First-principles data

[DFT-PBEsol] Al₃AgAs₂Se₂ in P4̄m2 (remark: without LO-TO splitting): highest zone-center phonon = 392 cm⁻¹
[SG4] Ga₃InSb₄ in P4̄3m: volume = 30 Å³ per atom
[DFT (LDA)] ZrS₂ in P6₃mc, +2.4% axial strain in the [0001] direction: calculated smallest direct gap = 1.542 eV
[WC] WP₄ in C2/c: density of states within about 0.2 eV of the Fermi level = 0.110 states/eV per atom
[DFT-PBEsol] Al₂BAs₃ in P3m1, -0.5% axial strain in the [0001] direction: volume = 20 Å³ per atom
[DFT-HSE06] hexagonal diamond Si, ε_biax = +1% in the (112̄0) plane: calculated band gap = 0.9 eV; vs expt.: unstrained Si (4-layer polytype, P63/mmc): band gap 1.2 eV (optical transmission)
[SevenNet-l3i5+D3(BJ) (machine-learned potential)] La₂I₅Br in Amm2: bulk modulus = 19 GPa
[DFT-r2SCAN] AgY₂Si in Fm3̄m, at the lattice parameters of La₂AgSi: mean distance to the nearest neighbour = 3.258 Å, mean distance from the Y site to its 8 nearest neighbours = 3.258 Å
[SevenNet-l3i5 (machine-learned potential)] Ag₂RbCl₃ in Immm: shear modulus (Hill average) = 7.32 GPa, Young's modulus (Hill average) = 19.94 GPa, Poisson's ratio (Hill average) = 0.363, longitudinal speed of sound in a polycrystal = 2.899 km/s, transverse speed of sound in a polycrystal = 1.346 km/s, elastic Debye temperature = 148.8 K
[DFT-r2SCAN] KFr₂H₃ in I4/mmm: electron effective mass = 0.50 electron masses
[r2SCAN+D3(BJ)-ATM] PtTiTe₄ in P3̄m1: formation energy = -0.6 eV per atom
[HISS] LiAgO in Cmmm: volume = 12 Å³ per atom